Computed values

We ran GGA-PBE on Au₄SnBi (space group R3, No. 146) and found that its length of lattice vector a is 5.643 Å and its unit-cell parameter c is 14.13 Å.
We ran GGA-PBEsol on BaZn2P2 (space group I4/mmm) and found that its length of lattice vector a is 3.976 Å and its unit-cell parameter c is 13.04 Å. Experiment gives it a = 4.019, c = 13.228 Å (diffraction).